With r2SCAN, we obtain for Pr6Fe13Zn (space group I4/mcm) a volume of 19.2 Å^3/atom.
With r2SCAN, we obtain for Zr4Rh3Cu (space group Pmmm) a volume of 17.6 Å^3/atom.
Calculations on BaPdAg (space group P-6m2) with r2SCAN yield a volume of 27.7 Å^3/atom.
Calculations on Pd13In9 (space group C2/m) with r2SCAN yield a volume of 17.4 Å^3/atom.
With r2SCAN, we obtain for L21 CeCu2In a volume of 19.2 Å^3/atom. As measured, CeCu2In (Fm-3m) has a volume of 19.57 Å³/atom (diffraction).
Calculations on UHf2Se6 (space group C2/m) with r2SCAN+rVV10 yield a volume of 27.4 Å^3/atom.
Calculations on MgZr2F10 (space group C2/c) with r2SCAN yield a volume of 13.2 Å^3/atom.
Calculations on Ca4Au3In (space group Pmmm) with r2SCAN yield a volume of 24.6 Å^3/atom.
With r2SCAN, we obtain for Mg2Mn3ScS8 (space group C2/m) a volume of 19.9 Å^3/atom.
With r2SCAN, we obtain for MgHf4Pd15 (space group P4/mmm) a volume of 15.7 Å^3/atom.
With r2SCAN, we obtain for TlZnScF6 (space group Imma) a volume of 16.8 Å^3/atom.
With r2SCAN, we obtain for Ca5Cu3 (space group I4/mcm) a volume of 27.0 Å^3/atom.
Calculations on C20H36Sn2 (space group P-1) with r2SCAN+rVV10 yield a volume of 8.7 Å^3/atom.
With r2SCAN+rVV10, we obtain for GdYAs2 (space group R-3m) a volume of 24.8 Å^3/atom.
With r2SCAN, we obtain for Sc2ZrO (space group Cmmm) a volume of 17.9 Å^3/atom.
Calculations on RbTl2AlF6 (space group R-3m) with r2SCAN yield a volume of 18.3 Å^3/atom.